[r²SCAN with the gap of HSE06, with independent particles] O₈Sn₆Ti (P2₁/c): extinction coefficient κ of the film at a wavelength of 248 nm = 1.72, refractive index n of the film at 248 nm = 2.16
[DFT (PBEsol)] In₂Pb (P-3m1): crystallographic density Dx = 8.86 g/cm^3, decomposition energy (negative if stable) = 16 meV per atom, density of states at the Fermi energy = 0.52 per eV per atom
[r2SCAN meta-GGA] GaLa₅O₁₇Ti₄ (Pnnm): magnetization M = 0.0 μB per atom
[r2SCAN meta-GGA] B₂LaRh₃ (P6/mmm): modulus of rigidity (G) = 98 GPa, E = 253 GPa
[DFT (PBEsol)] ScNb2GeC (Cmcm): bulk modulus K = 178 GPa
[HSE06 hybrid DFT] IrZnAl (I4mm): magnetization M = 0.0 μB per atom
[r²SCAN+rVV10] SiSF8 (P-4), (001) surface: γ_surf = 0.1 J m⁻²
[Boltzmann equation in r²SCAN] BeSiN2 (P-4m2), temperature: 300, grain: 20: lattice thermal conductivity (κxx + κyy + κzz)/3 at 300 K (r2SCAN, BTE) = 271.58 W/(m K), lattice thermal conductivity along the least conductive direction at 300 K (BTE, r2SCAN) = 173.15 W/(m K), κL anisotropy (max/min) at 300 K from the r²SCAN phonon BTE = 1.85, average phonon broadening relative to mode frequency at 300 K from the BTE with the r2SCAN functional = 0.13 %, coherence fraction κC/(κP + κC) at 300 K from r2SCAN BTE calculations = 0.03 %, average lattice thermal conductivity at 300 K for a grain size of 20 nm (r2SCAN) = 38.3 W/(m K)
[r2SCAN meta-GGA] AgCd₂Cu₂O₁₂V₃ (I4₁/a): crystallographic density Dx = 5.65 g/cm^3, decomposition energy (negative if stable) = 47 meV per atom, cohesion energy = 4.81 eV/atom
[r2SCAN meta-GGA] GaGeN₃Zn (C222₁), temperature: 300, carriers: electrons, doping: 19: longitudinal modulus M passed to AMSET = 334 GPa
[r2SCAN meta-GGA] Sr3Al2Si3O12 (Ia-3d): pressure derivative of the average refractive index (dn/dP) = 0.41 10⁻³ per GPa, maximum stress-optic coefficient = 1.86 per TPa, maximum acousto-optic figure of merit M2 for longitudinal waves = 0.07 10⁻¹⁵ s³/kg, maximum n⁷p²/(ρv) for Brillouin scattering = 7.7 10⁻⁹ m² s/kg
[ensemble Monte Carlo (on r²SCAN's valleys corrected by HSE06)] cubic ZnIn2S4 (Fd-3m), bands: hse06, direction: fastest, kelvin: 300, field: 26, length: 50: electron v_avg from x = 0 to 50 nm under an applied field of 26 kV/cm = 0.92 10⁷ cm/s, Monte Carlo electron mobility along the field = 550 cm²/(V s)
[Boltzmann equation in r²SCAN+U] MoO₄W (P-42₁m): proportion of κ_lat due to intermode phonon tunnelling at 300 K (Boltzmann transport, r²SCAN+U) = 0.54 %, r2SCAN+U BTE mode-averaged phonon linewidth normalized by frequency at 300 K = 0.71 %
[r2SCAN meta-GGA] BaAuScTe3 (Cmcm): magnetization M = 0.0 μB per atom
[r2SCAN meta-GGA] C₆FSr (P6₃/mmc): electrical resistivity at 300 K = 9 micro-ohm cm
[r²SCAN, from the optical spectrum] Ca₂IrLaSr (Cmcm): free-carrier plasma energy = 2.56 eV
[r²SCAN+rVV10] AuAlTe2 (Ibam): magnetization M = 0.0 μB per atom
[HSE06+D3] Ag2CdSnTe4 (I-42m): theoretical electronic band gap = 0.7 eV
[r2SCAN meta-GGA] bismuth tungstate (Pca2₁): crystallographic density Dx = 9.28 g/cm^3, decomposition energy (negative if stable) = -44 meV per atom, cohesion energy = 5.11 eV/atom [experiment: density 9.5 g/cm³]
[Boltzmann equation in the hybrid HSE06] CdO₁₁V₄ (C2/m) (remark: relaxed again to a c axis 18% longer than its try's): mean fractional phonon linewidth ⟨Γ/ω⟩ at T = 300 K from HSE06 = 10.0 %
[DD-RSH-CAM] BN (Imm2): theoretical electronic band gap = 4.7 eV [experiment: BN (hexagonal, P63/mmc): band gap 5.96 eV (indirect)]
[Boltzmann equation in the hybrid HSE06] Cu2Ta4O11 (C2221): relative coherence contribution to the lattice thermal conductivity at 300 K (BTE, HSE06) = 24.89 %, mean fractional phonon linewidth ⟨Γ/ω⟩ at T = 300 K from HSE06 = 2.7 %, Tr(κph)/3 at 300 K at the HSE06 level = 2.55 W/(m K)
[r²SCAN+rVV10] F₅Rb₂Zr (P4/mmm): theoretical electronic band gap = 0.1 eV
[r2SCAN meta-GGA] (100) BaPd₂Sb₂ surface (P4/nmm): work function = 3.8 eV
[the Bethe-Salpeter equation (on r²SCAN's bands)] As₁₀O₁₂S₁₂ (R-3m): BSE binding energy of the lowest singlet exciton = 1.870 eV, E(first bright exciton) − E(S1) = 1475 meV, offset above S1 of the lowest singlet exciton that is not optically dark = 1475 meV, ΔEST = 1010.6 meV
[r2SCAN meta-GGA] Ag₂CuTaTe₄ (P-42m), temperature: 300: r2SCAN BTE lattice thermal conductivity along c at 300 K = 3.22 W/(m K)
[r²SCAN's bands fitted to HSE06's (with spin-orbit coupling)] CaSe₂Tl₂ (R-3m), temperature: 600, bands: hse06, carriers: electrons, doping: 19: band-gap energy of the bands employed, from HSE06 with spin-orbit coupling (SOC) = 1.25 eV
[r2SCAN meta-GGA] Sr2ZrO4 (Pbca), (001) surface: valence band maximum below the vacuum level = 4.3 eV
[r2SCAN meta-GGA] RbSb2O4(PO4) (C2/c), (100) surface: valence band maximum below the vacuum level = 7.2 eV
[r2SCAN meta-GGA] germanium phosphide (R3m): magnetization M = 0.0 μB per atom
[r²SCANh] lanthanum tungsten nitride (R3c): theoretical electronic band gap = 2.1 eV [experiment: band gap 1.2 eV (powder)]
[r2SCAN meta-GGA] Ca₂In₂Te₃ (R-3m): theoretical electronic band gap = 0.6 eV